{"compound": "NbHfSi", "space_group": "Ima2, no. 46", "method": "revTPSS", "atomic volume [Å3/atom]": 17.0}
{"compound": "AlB3NAs3", "space_group": "Pm, no. 6", "method": "DFT (PBEsol)", "atomic volume [Å3/atom]": 13.8}
{"compound": "Zn2TeSe", "space_group": "Cm, no. 8", "method": "HSE06 hybrid DFT", "atomic volume [Å3/atom]": 30.9}
{"compound": "AlPd2Ta", "space_group": "P4/mmm, no. 123", "system": "ε_biax = +1% in the (001) plane", "method": "HSE06 hybrid DFT", "atomic volume [Å3/atom]": 15.2}
{"compound": "AuCaRbS2", "space_group": "Cmme, no. 67", "method": "r2SCAN meta-GGA", "atomic volume [Å3/atom]": 29.8}
{"compound": "molybdenum digermanide", "space_group": "P6_222, no. 180", "method": "HSE06 hybrid DFT", "atomic volume [Å3/atom]": 14.8, "experimental value": "MoGe2 (Pnma): volume = 15.65 Å³/atom (diffraction)"}
{"compound": "SnSrBa2O", "space_group": "P4/mmm, no. 123", "method": "MS0", "atomic volume [Å3/atom]": 31.1}
{"compound": "Ni2Ir3Co3Si4", "space_group": "I-42m, no. 121", "method": "DFT (PBEsol)", "atomic volume [Å3/atom]": 13.0}
{"compound": "TaLiNa2S4", "space_group": "P-42m, no. 111", "system": "+1% uniaxial deformation along [100]", "method": "DFT (PBEsol)", "atomic volume [Å3/atom]": 35.9}
{"compound": "MgBa4Se5", "space_group": "R-3m, no. 166", "method": "DFT (PBEsol)", "atomic volume [Å3/atom]": 31.8}
{"compound": "palladinite (palladium(II) oxide)", "method": "DFT-LDA", "atomic volume [Å3/atom]": 12.0, "experimental value": "volume = 12.23 Å³/atom (diffraction)"}
{"compound": "PdSe", "space_group": "P42/mmc", "system": "at 6 GPa", "method": "DFT-LDA", "atomic volume [Å3/atom]": 19.6, "experimental value": "PdSe (P42/mbc) at ambient pressure: volume = 19.50 Å³/atom (153 K, diffraction)"}
{"compound": "SiGe", "space_group": "Imm2, no. 44", "system": "external pressure of 0.5 GPa", "method": "PET-OMat-S (machine-learned potential)", "atomic volume [Å3/atom]": 23.0}
{"compound": "GeGa2O4", "space_group": "Ama2, no. 40", "system": "ε_biax = -2% in the (010) plane", "method": "GFN1-xTB (tight binding)", "atomic volume [Å3/atom]": 15.3}
{"compound": "Mo2TiTa", "space_group": "C2/m, no. 12", "method": "r2SCAN+D3(BJ)-ATM+SOC", "atomic volume [Å3/atom]": 16.2}
{"compound": "Ga2Al2P3Bi", "space_group": "P3m1", "method": "r2SCAN meta-GGA", "atomic volume [Å3/atom]": 22.9}
{"compound": "Al5GaPAs5", "space_group": "P3m1, no. 156", "method": "GFN1-xTB (tight binding)", "atomic volume [Å3/atom]": 21.9}
{"compound": "InAuNiPd", "space_group": "Pmmm, no. 47", "method": "OFR2", "atomic volume [Å3/atom]": 15.3}
{"compound": "InSc3N4", "space_group": "Cmmm, no. 65", "method": "r2SCAN meta-GGA", "atomic volume [Å3/atom]": 11.7}
{"compound": "PtIrNiMn", "space_group": "Pmmm, no. 47", "method": "DFT (PBEsol)", "atomic volume [Å3/atom]": 12.9}
{"compound": "TaNbSi2C4", "space_group": "P3m1, no. 156", "system": "-1.6% uniaxial deformation along [11-20]", "method": "optB88-vdW", "atomic volume [Å3/atom]": 12.3}
{"compound": "GaRuSr2", "space_group": "R3m, no. 160", "method": "HSE06 hybrid DFT", "atomic volume [Å3/atom]": 33.1}
{"compound": "W2TaS4", "space_group": "C2/m, no. 12", "method": "r2SCAN+D3(BJ)", "atomic volume [Å3/atom]": 16.2}
{"compound": "AlIn3N2As2", "space_group": "R3m, no. 160", "method": "r2SCAN meta-GGA", "atomic volume [Å3/atom]": 20.2}